DFT results

We ran PBE0@PBE on orthorhombic MgLaYO4 (space group Aem2) and found that its calculated E_g (direct) is 6.588 eV.
When monoclinic C7H8S (space group P21) (+2.4% biaxial strain parallel to (010)) is calculated with r²SCAN+D3(BJ), the calculated E_g (direct) is 3.779 eV.
When monoclinic AuCl3 (space group P21/c) is calculated with evGW0@PBEsol, the calculated E_g (direct) is 3.342 eV.
When orthorhombic MgZn3O4 (space group Pmc21) (sheared by +1.5% between the [010] and [001] axes) is calculated with PBEsol, the calculated E_g (direct) is 1.206 eV. Experimentally, Mg0.25Zn0.75O (alloy, wurtzite, P63mc) has a band gap of 3.8 eV (film, 300 K, optical absorption).
We ran rVV10 on rhombohedral SnSc6Te10 (space group R-3m) and found that its calculated E_g (direct) is 0.775 eV.
We ran HSE06 on delafossite CuInO2 and found that its calculated E_g (direct) is 2.647 eV and its orientationally averaged effective hole mass (harmonic average) is 2.416 m_0.
When hexagonal YSH (space group P-6m2) is calculated with LDA, the calculated E_g (direct) is 1.926 eV.
We ran B3LYP on Ge7Si (space group P-4m2) (remark: doubtful: the k-mesh, or the interpolation on it, may be too coarse) and found that its calculated E_g (direct) is 1.460 eV.
We ran HSE06 on tetragonal MgIn2SiN4 (space group I-42m) and found that its calculated E_g (direct) is 2.676 eV.
When trigonal GaSiO3 (space group P-31m) (sheared by +1.5% between the [1-100] and [0001] axes) is calculated with HSE06, the calculated E_g (direct) is 5.402 eV, the orientationally averaged effective hole mass (harmonic average) is 0.590 m_0, the strain energy per atom is 0.373 meV per atom and the stress in shear is 0.686 GPa.
We ran HSE06 on ZrHf2GeO8 (space group Cm) and found that its calculated E_g (direct) is 5.726 eV.
We ran GW (G₀W₀@HSE06) on Ag5Te2Cl (space group C2/m) and found that its calculated E_g (direct) is 2.377 eV.
When Ba4Nb2O9 (space group P63/m) is calculated with r²SCAN, the calculated E_g (direct) is 4.111 eV.
We ran MS-B86bl on cubic LiLuNiPb (space group F-43m) (+1% biaxial strain parallel to (001)) (remark: doubtful: the k-points may have missed a band edge, or a crossing of bands) and found that its calculated E_g (direct) is 0.884 eV.
When tetragonal CaMgSi2P4 (space group I-4) is calculated with r²SCAN, the calculated E_g (direct) is 1.690 eV.
When trigonal RbNaPb2Bi2 (space group P3m1) (with the lattice vectors of RbNaPb2Sb2) is calculated with HSE06 (remark: doubtful: the gap is so narrow that the bands may be crossed or inverted), the calculated E_g (direct) is 0.478 eV.